Mg5CuO6 [C2/m, no. 12] was studied in Boltzmann equation in the hybrid HSE06 (remark: without scattering by spins), where its κph anisotropy ratio (max/min, 300 K, HSE06-BTE) equals 1.21, its lowest principal lattice thermal conductivity (LTC) at 300 K from an HSE06 phonon BTE calculation equals 12.12 W m⁻¹ K⁻¹, its HSE06-BTE ⟨κl⟩ at 300 K equals 13.78 W m⁻¹ K⁻¹ and its average lattice thermal conductivity at 300 K for a grain size of 20 nm (HSE06) equals 5.6 W m⁻¹ K⁻¹.
LaCu2O4 [C2/c] was studied in Boltzmann equation in the hybrid HSE06 (remark: without scattering by spins), where its κph anisotropy ratio (max/min, 300 K, HSE06-BTE) equals 1.34, its lowest principal lattice thermal conductivity (LTC) at 300 K from an HSE06 phonon BTE calculation equals 10.03 W m⁻¹ K⁻¹ and its HSE06-BTE ⟨κl⟩ at 300 K equals 11.41 W m⁻¹ K⁻¹.
Within Boltzmann equation in the hybrid HSE06, MgCuO2 [Cmme, no. 67] (remark: without scattering by spins) is found to have a κph anisotropy ratio (max/min, 300 K, HSE06-BTE) of 1.10, a lowest principal lattice thermal conductivity (LTC) at 300 K from an HSE06 phonon BTE calculation of 16.88 W m⁻¹ K⁻¹ and a κl,avg (HSE06, T = 300 K) of 17.47 W m⁻¹ K⁻¹.
V2SrO5 [Pmmn, no. 59] was studied in Boltzmann equation in the hybrid HSE06 (remark: without scattering by spins), where its κph anisotropy ratio (max/min, 300 K, HSE06-BTE) equals 2.11, its lowest principal lattice thermal conductivity (LTC) at 300 K from an HSE06 phonon BTE calculation equals 4.08 W m⁻¹ K⁻¹ and its κl,avg (HSE06, T = 300 K) equals 6.39 W m⁻¹ K⁻¹.
Sr3IrO6 [P21/c] was studied in Boltzmann equation in the hybrid HSE06 (remark: without scattering by spins), where its κph anisotropy ratio (max/min, 300 K, HSE06-BTE) equals 1.19, its lowest principal lattice thermal conductivity (LTC) at 300 K from an HSE06 phonon BTE calculation equals 1.79 W m⁻¹ K⁻¹ and its κl,avg (HSE06, T = 300 K) equals 1.95 W m⁻¹ K⁻¹.
V3Ca5O13 [P63/m, no. 176] was studied in Boltzmann equation in the hybrid HSE06 (remark: without scattering by spins), where its κph anisotropy ratio (max/min, 300 K, HSE06-BTE) equals 1.18, its lowest principal lattice thermal conductivity (LTC) at 300 K from an HSE06 phonon BTE calculation equals 1.85 W m⁻¹ K⁻¹ and its κl,avg (HSE06, T = 300 K) equals 2 W m⁻¹ K⁻¹.
Within Boltzmann equation in the hybrid HSE06, ZnNi9O10 [P-1] (remark: without scattering by spins) is found to have a κph anisotropy ratio (max/min, 300 K, HSE06-BTE) of 1.14, a lowest principal lattice thermal conductivity (LTC) at 300 K from an HSE06 phonon BTE calculation of 18.70 W m⁻¹ K⁻¹ and a κl,avg (HSE06, T = 300 K) of 20.14 W m⁻¹ K⁻¹.
CrNdOS2 [C2/m, no. 12] was studied in Boltzmann equation in the hybrid HSE06 (remark: without scattering by spins), where its κph anisotropy ratio (max/min, 300 K, HSE06-BTE) equals 1.97, its lowest principal lattice thermal conductivity (LTC) at 300 K from an HSE06 phonon BTE calculation equals 6.11 W m⁻¹ K⁻¹ and its κl,avg (HSE06, T = 300 K) equals 8.4 W m⁻¹ K⁻¹.
Cu2MgO3 [Pmmn] was studied in Boltzmann equation in the hybrid HSE06 (remark: without scattering by spins), where its κph anisotropy ratio (max/min, 300 K, HSE06-BTE) equals 1.75, its lowest principal lattice thermal conductivity (LTC) at 300 K from an HSE06 phonon BTE calculation equals 12.60 W m⁻¹ K⁻¹ and its κl,avg (HSE06, T = 300 K) equals 17.06 W m⁻¹ K⁻¹.
MgNiO2 [P4/nmm] was studied in Boltzmann equation in the hybrid HSE06 (remark: without scattering by spins), where its κph anisotropy ratio (max/min, 300 K, HSE06-BTE) equals 1.53, its lowest principal lattice thermal conductivity (LTC) at 300 K from an HSE06 phonon BTE calculation equals 21.64 W m⁻¹ K⁻¹, its HSE06-BTE ⟨κl⟩ at 300 K equals 29.22 W m⁻¹ K⁻¹ and its average lattice thermal conductivity at 300 K for a grain size of 20 nm (HSE06) equals 8.4 W m⁻¹ K⁻¹.
GaGd3O6 [Cmc21, no. 36] was studied in Boltzmann equation in the hybrid HSE06 (remark: without scattering by spins), where its κph anisotropy ratio (max/min, 300 K, HSE06-BTE) equals 1.65, its lowest principal lattice thermal conductivity (LTC) at 300 K from an HSE06 phonon BTE calculation equals 3.16 W m⁻¹ K⁻¹ and its HSE06-BTE ⟨κl⟩ at 300 K equals 4.14 W m⁻¹ K⁻¹. In experiments on it, the thermal conductivity is 3.2 W/(m K) (polycrystal, 98% dense, 295 K, laser flash).
WNiO4 [P2/c, no. 13] was studied in Boltzmann equation in the hybrid HSE06 (remark: without scattering by spins), where its κph anisotropy ratio (max/min, 300 K, HSE06-BTE) equals 1.85, its lowest principal lattice thermal conductivity (LTC) at 300 K from an HSE06 phonon BTE calculation equals 5.68 W m⁻¹ K⁻¹ and its κl,avg (HSE06, T = 300 K) equals 7.8 W m⁻¹ K⁻¹.
Co2TeO3F2 [Pnma, no. 62] was studied in Boltzmann equation in the hybrid HSE06 (remark: without scattering by spins), where its κph anisotropy ratio (max/min, 300 K, HSE06-BTE) equals 1.80, its lowest principal lattice thermal conductivity (LTC) at 300 K from an HSE06 phonon BTE calculation equals 2.57 W m⁻¹ K⁻¹ and its κl,avg (HSE06, T = 300 K) equals 3.3 W m⁻¹ K⁻¹.
Mg6SeS5 [C2/m, no. 12] was studied in Boltzmann equation in the hybrid HSE06, where its κph anisotropy ratio (max/min, 300 K, HSE06-BTE) equals 1.16, its lowest principal lattice thermal conductivity (LTC) at 300 K from an HSE06 phonon BTE calculation equals 5.46 W m⁻¹ K⁻¹, its mean ratio of phonon linewidth to phonon frequency at 300 K from the Boltzmann equation with HSE06 force constants equals 1.97 % and its κl,avg (HSE06, T = 300 K) equals 5.82 W m⁻¹ K⁻¹.
ordered Mg0.125Zn0.875O [P3m1, no. 156] was studied in Boltzmann equation in the hybrid HSE06, where its κph anisotropy ratio (max/min, 300 K, HSE06-BTE) equals 1.11, its lowest principal lattice thermal conductivity (LTC) at 300 K from an HSE06 phonon BTE calculation equals 33.28 W m⁻¹ K⁻¹, its mean ratio of phonon linewidth to phonon frequency at 300 K from the Boltzmann equation with HSE06 force constants equals 0.90 %, its HSE06-BTE ⟨κl⟩ at 300 K equals 34.55 W m⁻¹ K⁻¹ and its average lattice thermal conductivity at 300 K for a grain size of 20 nm (HSE06) equals 6.3 W m⁻¹ K⁻¹.